First-principles data

| Compound | Symmetry | Method | Remark | Result | experiment |
|---|---|---|---|---|---|
| ordered In1.5Al0.5NAs | Cm, #8 | DFT (PBEsol) | - | calculated bandgap 0.00 eV | - |
| ordered Ta0.5Nb0.5BiO5 | Amm2, #38 | DFT-LDA | doubtful | hole effective mass (harmonic mean over directions) 2.673 m_e | - |
| WAlGaO6 | P-31c, #163 | r2SCAN meta-GGA | - | formation energy per atom -2.43 eV atom⁻¹ | - |
| GaCdNaTe3 | Cm, #8 | HSE06 hybrid DFT | - | calculated minimum vertical band gap 1.335 eV | - |
| Al2O3 (aluminum oxide) | R-3, #148 | r2SCAN meta-GGA | without LO-TO splitting | highest optical phonon frequency at Γ 755 cm⁻¹ | Al2O3 (corundum, R-3c): highest zone-centre phonon 751 cm⁻¹ (ceramic, Raman backscattering) |
| Ca2H3Br | P-3m1, #164 | DFT (PBEsol) | - | V/N 14.4 Å³/atom | - |
| ordered AlP0.5Sb0.5 | R3m, #160 | optB88-vdW | - | V/N 25.2 Å³/atom | - |
| TiNbRh2Pt2Zn2 | C222 | r2SCAN meta-GGA | - | V/N 14.6 Å³/atom | - |